Calculations on the RbSbSr (100) surface (P4/nmm) (11.2 Å film) with DFT (PBEsol) yield an electron affinity of 2.17 eV.
Calculations on Ag₈Mn (I4/mmm) with PET-OMat-S (machine-learned potential) yield a bulk modulus of 84 GPa.
With SevenNet-l3i5+D3(BJ) (machine-learned potential), we obtain for Al6NAsSb4 (C2) a formation energy of -0.19 eV per atom.
Calculations on a substitutional C impurity at the O site (C(O)) in La₂O (P4/mmm) (1 in 8) with DFT (PBEsol) yield a substitution energy of 5.92 eV.
Calculations on the Co (0001) surface (P6/mmm) (11.2 Å film) with hybrid DFT (HSE06) (remark: doubtful: the run may have ended in a false, metastable or unconverged electronic or spin state) yield a density of states within about 0.2 eV of the Fermi level of 0.259 states/eV per atom, a spin polarisation near the Fermi level of -11.93 % and a largest spin moment on one atom of 2.167 μB.
With DFT (r2SCAN), we obtain for the (101) surface of Zr4IrPt (P4/mcc) (6.3 Å film) a work function of 3.72 eV.
Calculations on the (100) surface of Cs2TiClBr5 (I4mm) (14.9 Å film) with DFT (PBEsol) yield an ionization energy of 6.34 eV.
With MS0, we obtain for Al₆IrNiRu₄ (P4mm) a density of states within about 0.4 eV of the Fermi level of 0.503 states/eV per atom.
With DFT (r2SCAN), we obtain for Pb4SSe2Te (P4/mmm) a calculated widest gap near the Fermi level of 0.416 eV and a calculated gap between filled and empty levels of 0.416 eV.
Calculations on a substitutional Pb impurity at the In site (Pb(In)) in In₂La₂OSc₂ (I4/mmm) (1 in 10) with r²SCAN-L yield a density of states within about 0.4 eV of the Fermi level of 0.697 states/eV per atom.
Calculations on the neutral O interstitial (Oᵢ) in As₃B₆PSb₂ (P3m1) (48-atom cell) with DD-r²SCANH yield a calculated widest gap near the Fermi level of 0.660 eV and a calculated gap between filled and empty levels of 0.660 eV.
With PET-OMat-S (machine-learned potential), we obtain for a neutral Se-on-W antisite (site 1 of 3) in W3ReS4Se4 (Pmm2) (24-atom cell, from the pure elements) (remark: doubtful: it includes the strain energy of another functional's geometry) a formation energy of 4.95 eV.
With PET-OMAD-S (machine-learned potential), we obtain for AlIrMgTi (F4̄3m) a volume of 15.0 Å³ per atom.
Calculations on a substitutional Bi impurity at the Sr site (Bi(Sr)) (6-fold site) in O₅SiSr₃ (P4/ncc) (1 in 12) with PBEsol+D3(BJ) (remark: doubtful: it includes the strain energy of another functional's geometry) yield a substitution energy of 5.56 eV.
With AM05, we obtain for a neutral missing Si atom (v(Si)) in AuC₂Nb₄Si (P6̄m2) (32-atom cell, from the pure elements) (remark: doubtful: it includes the strain energy of another functional's geometry) a formation energy of 2.16 eV.
Calculations on the (10-10) surface of SrThCl6 (R-3) (9.8 Å film) with DFT (PBEsol) yield a mean distance to the nearest neighbour of 2.658 Å, a distance between the film's outermost nuclei of 11.04 Å and a shortest distance between two atoms of 2.526 Å.
With DFT (PBEsol), we obtain for La substituting for Sr in SrTi4O8 (R-3m) (1 in 4) a substitution energy of -0.40 eV.
Calculations on the CoGe₃Ti₄ (101) surface (I4/mcm) (8.8 Å film) with HISS (remark: doubtful: it includes the strain energy of another functional's geometry) yield a surface energy of 1.96 J/m².
Calculations on the AuBiCuIn (112̄0) surface (P3m1) (8.7 Å film) with MS-PBEl yield a density of states within about 0.2 eV of the Fermi level of 0.548 states/eV per atom.
With rVV10, we obtain for Hf₃S₅Te (P31m) (remark: without LO-TO splitting) a highest zone-center phonon of 305 cm⁻¹.
With DFT (PBEsol), we obtain for the (010) surface of LiAuP2 (C2/m) (4.8 Å film) an ionization energy of 4.61 eV.
When O2Ti (P42/mnm) is measured, the shear modulus is 111.5 GPa (rutile, polycrystal, 298 K), the Young's modulus is 282 GPa (rutile, polycrystal, 298 K), the C11 is 273 GPa (rutile, single crystal, 293 K), the C12 is 175 GPa (single crystal, 300 K), the C13 is 147 GPa (rutile, single crystal) and the C33 is 480 GPa. With PBE0, we obtain for rutile (O₂Ti) a shear modulus (Hill average) of 127.1 GPa, a Young's modulus (Hill average) of 324.6 GPa, an elastic constant C11 of 303.9 GPa, an elastic constant C12 of 196.4 GPa, an elastic constant C13 of 173.2 GPa and an elastic constant C33 of 543.1 GPa.
Calculations on KAcCl4 (Fd-3m) with hybrid DFT (HSE06) yield a volume of 31.7 Å³ per atom.
Calculations on a neutral La antisite on the Al site (La(Al)) in Al₂LaSc (Fm3̄m) (64-atom cell, from the pure elements) with r²SCAN+SOC yield a formation energy of 1.33 eV.